First-principles data

| Crystal | Symmetry | System | Theory | Result | experiment |
|---|---|---|---|---|---|
| monoclinic SbBiTeSe2 | Cm, No. 8 | - | HSE06+D3(BJ) | computed smallest direct gap 0.977 eV | SbBiTeSe2 (alloy, R-3m): band gap 0.16 eV (300 K, onset of infrared transmittance) |
| tetragonal InBN2 | P-4m2, No. 115 | pressure: 3 GPa | HSE06 | computed smallest direct gap 2.041 eV | - |
| tetragonal BiSbOS2 | P4/nmm, No. 129 | biaxially strained by +3% in the (001) plane | LDA | computed smallest direct gap 0.262 eV | - |
| orthorhombic BaZnF4 | Cmcm, No. 63 | - | MS-B86bl | computed smallest direct gap 4.888 eV | - |
| tetragonal KMgBi | P4/nmm, No. 129 | pressure: 8 GPa | RS-DDH | computed smallest direct gap 1.927 eV | KMgBi (P4/nmm) at ambient pressure: band gap 0.02 eV (single crystal, 5.2 K, scanning tunnelling spectroscopy) |
| tetragonal BeHgSi2P4 | I-4, No. 82 | - | LDA | computed smallest direct gap 1.440 eV | - |
| orthorhombic Al6P5As | C222, No. 21 | pressure: 3 GPa | WC | computed smallest direct gap 1.347 eV | - |
| 3C-SiC | - | biaxially strained by +0.5% in the (110) plane | HSEsol | computed smallest direct gap 5.611 eV | unstrained SiC (cubic, F-43m): smallest direct gap 6.0 eV (300 K) |
| tetragonal AgGaO2 | I-42d, No. 122 | - | HSE06 | computed smallest direct gap 1.749 eV | AgGaO2 (β, cristobalite structure, Pna21): band gap 2.18 eV |
| tetragonal Cu2ZnBr4 | P-42m, No. 111 | pressure: 4.5 GPa | HISS | computed smallest direct gap 3.548 eV | - |
| triclinic Ga2Sb2TeS3Se2 | P1, No. 1 | - | WC | computed smallest direct gap 1.367 eV | - |
| shirokshinite (KNaMg2Si4O10F2) | - | -1.5% axial strain in the [100] direction | HSE06 | computed smallest direct gap 7.282 eV | - |
| monoclinic As2Se3 | - | - | HSE06+D3(BJ) | computed smallest direct gap 2.336 eV | As2Se3 (phase not stated): smallest direct gap 2.2 eV (single crystal, optical absorption and photoconduction) |
| tetragonal CdTe | P42/mnm, No. 136 | - | WC | computed smallest direct gap 0.669 eV | CdTe (F-43m): band gap 1.4 eV (298 K, direct) |
| tetragonal Al3PAs2 | I-4m2, No. 119 | biaxially strained by +0.8% in the (110) plane | HSE06 | computed smallest direct gap 2.522 eV; energy relative to the unstrained cell 1.081 meV/atom; mean in-plane stress, positive in tension 0.989 GPa | - |
| CaC2-II | C2/c, No. 15 | - | rSCAN | computed smallest direct gap 2.948 eV | - |